Calculated properties

When Sr2Rh3Al in R-3m (lattice parameters set to Ca2Rh3Al values) is calculated with GGA-PBEsol, the resistivity times mean free path, ρλ (along c) is 17.04 10⁻¹⁶ Ω m². We ran GGA-PBEsol on L12 TiCo3 ((001) in-plane biaxial strain of +1.5%) and found that its lowest optical phonon at the zone centre (negative if imaginary) is 182.2 cm⁻¹. When LaAu2Zn2 in I4/mmm is calculated with r2SCAN+SOC, the formation energy is -0.64 eV/atom. We ran GGA-PBEsol on NaAgAl2S4 in I-4 (-2% biaxial strain in the (001) plane) and found that its energy relative to the unstrained cell is 2.444 meV/atom and its mean in-plane stress, positive in tension is -0.922 GPa. When Sr2MnCdO2Se2 in Cm (on the lattice of Sr2MnZnO2Se2) is calculated with HSEsol, the largest spin moment on one atom is 3.938 μB. We ran GGA-PBEsol on NbSe2 in P63/mmc and found that its density of states within about 0.2 eV of the Fermi level is 0.577 states/eV per atom, its Drude plasma energy (mean over directions) is 3.959 eV, its Drude plasma energy (in the basal plane) is 4.561 eV, its Drude plasma energy (along c) is 2.328 eV, its resistivity times mean free path, ρλ (mean over directions) is 15.77 10⁻¹⁶ Ω m² and its resistivity times mean free path, ρλ (in the basal plane) is 12.44 10⁻¹⁶ Ω m². Experimentally, it has a plasma energy of 2.71 eV (in the basal plane, from the integrated optical conductivity, on a single crystal) and a plasma energy of 1.21 eV (along c, from the integrated optical conductivity, on a single crystal). We ran PET-OMAD-S (machine-learned potential) on ordered AlP0.4As0.6 in Cm and found that its volume is 21.9 Å³/atom. When TaRuAgNi in Pmmm is calculated with r2SCAN meta-GGA, the volume is 14.4 Å³/atom.